DFT results

- orthorhombic magnesium silicon nitride, +2.4% strain along [100], no Poisson relaxation: HSE06 calculated lowest direct bandgap 5.743 eV; vs measured: MgSiN2 (Pna21): smallest direct gap 6.35 eV (film, optical transmittance)
- TiPt2Al intermetallic (Fm-3m), in the TiCu2Al lattice: PBEsol min. optical phonon freq. at Γ (imag. as negative) 49.69 cm-1